Calculated properties

Ca2RuNiGe2 (P-4m2) was studied in MS-B86bl, where its formation enthalpy equals -0.51 eV atom⁻¹. Al2N (R-3m) was studied in r2SCAN+D3(BJ), where its volume equals 10.7 Å^3/atom. Within HSE06, LiBaBi (P63/mmc) (in the LiBaSb lattice) is found to have a calculated energy gap of 1.11 eV. CdGaAsS (R3m) was studied in WC, where its calculated E_g^dir equals 0.539 eV. Within HSE06, In3Al3P5As (Cm) (in the In3Al3P5Sb lattice) is found to have a calculated energy gap of 2.09 eV. FeO (iron(II) oxide) (P42/mmc) was studied in r2SCAN+SOC (remark: not the ground state), where its DOS within ~0.2 eV of E_F equals 0.519 states/eV per atom, its max. atomic spin moment m_s equals 2.002 μ_B and its highest atom-resolved orbital moment m_L in absolute value equals 0.064 μ_B. Experiment gives FeO (Fm-3m) an ordered moment of 4.03 μB (for Fe, for the composition Fe₀.₉₉O, at 8 K, by neutron diffraction, on a powder). Within PBEsol+SOC, CrMoPt4 (P4/mmm) is found to have a calculated energy gap of 0.00 eV. Within MS-PBEl, Zn2CdHgSe4 (I-42m) is found to have a formation enthalpy of -0.50 eV atom⁻¹. Cd2Sn2P3Sb (C2) (+4.5% biaxial strain parallel to (010)) was studied in HISS, where its calculated E_g^dir equals 0.767 eV, its total energy per atom referenced to zero strain equals 28.25 meV atom⁻¹ and its mean in-plane normal stress in the tension-positive convention equals 3.574 GPa. Within SevenNet-l3i5 (machine-learned potential), Ba2AlInO5 (Fmm2) is found to have a formation enthalpy of -2.39 eV atom⁻¹. LiK2BiBr6 (R3) was studied in PET-MAD-S 1.6 (machine-learned potential), where its formation enthalpy equals -1.60 eV atom⁻¹. Within PBEsol, CdGdPtGe2 (I-4m2) is found to have a bulk modulus K of 107 GPa. Cu2In2S3Te (C2) (+3.6% [100]/[010] shear strain) was studied in HSE06, where its calculated energy gap equals 1.12 eV. Al7As5Sb2 (I-4m2) was studied in PET-OMat-S (machine-learned potential), where its formation enthalpy equals -0.36 eV atom⁻¹. Within TASK, MnTlSn (I4mm) is found to have a total magnetic moment per atom of 1.43 μB per atom. Within r2SCAN+rVV10, MgPbS2 (P63mc) is found to have an orientationally averaged effective hole mass (harmonic average) of 0.919 mₑ. Within MACE-MPA-0 (machine-learned potential), LuScTi4Co6 (I4/mmm) (P = 5 GPa) (remark: without LO-TO splitting) is found to have a highest-frequency Γ mode without LO–TO splitting of 298 cm^-1. Ca2Fe3CoSi4 (C222) was studied in rVV10, where its DOS within ~0.4 eV of E_F equals 0.788 states/eV per atom, its spin polarization near E_F equals -18.93 %, its max. atomic spin moment m_s equals 0.684 μ_B and its ΔE_mix vs. I4/mmm CaFe2Si2 and I4/mmm CaCo2Si2 equals -4.715 meV atom⁻¹. Within CHGNet 0.3.0+D3(BJ) (machine-learned potential), As2SSe2 (R-3m) (+3% biaxial strain in the (0001) plane) is found to have a lowest ω_opt(Γ) (< 0 if imaginary) of -127.1 cm^-1. Zn3Ga3Te2SeI3 (P31m) (in the Hg3Ga3Te2SeI3 lattice) was studied in ωB97X, where its calculated E_g^dir equals 5.926 eV. VRh3Ga2 (P4/mmm) was studied in HSEsol, where its DOS within ~0.2 eV of E_F equals 0.312 states/eV per atom. Within mTASK, CaMoN2 (P63/mmc) (remark: doubtful: the gap is so narrow that the bands may be inverted) is found to have an electron effective mass m* of 0.44 mₑ. Pt2CuIn (P4/mmm) was studied in PBEsol (remark: without LO-TO splitting), where its highest-frequency Γ mode without LO–TO splitting equals 197 cm^-1. Y4ZrScZn6 (C2/m) was studied in SevenNet-l3i5 (machine-learned potential), where its bulk modulus K equals 66 GPa. Within PBEsol, Hf2ZrCN2 (P3m1) is found to have a volume of 11.9 Å^3/atom. Bi2SO6 (Ccce) was studied in MACE-MPA-0 (machine-learned potential), where its volume equals 13.4 Å^3/atom. Within WC, Ag8Al (I4/mmm) is found to have a DOS within ~0.2 eV of E_F of 0.283 states/eV per atom. Within rVV10, Zr3S2Se4 (P3m1) is found to have a bulk modulus K of 37 GPa. rock-salt GaN (Fm-3m) was studied in PET-OMAD-S (machine-learned potential), where its bulk modulus K equals 247 GPa. When it is measured, the bulk modulus is 208 GPa (rock salt, high-pressure phase, bulk sample, high-pressure X-ray diffraction). Al6As5N (P31m) was studied in LDA, where its electron effective mass m* equals 0.14 mₑ. Ag4CaBi2 (R-3m) was studied in r2SCAN (remark: without LO-TO splitting), where its highest-frequency Γ mode without LO–TO splitting equals 147 cm^-1. Ba2Sr2Cu (P4/mmm) was studied in r2SCAN, where its DOS within ~0.2 eV of E_F equals 0.953 states/eV per atom, its free-carrier plasma energy averaged over all directions equals 2.424 eV, its ω_p (basal plane) equals 2.411 eV, its unscreened plasma frequency along c equals 2.449 eV, its direction-averaged ρλ equals 31.06 10⁻¹⁶ Ω m² and its ab-plane ρ × λ equals 32.74 10⁻¹⁶ Ω m².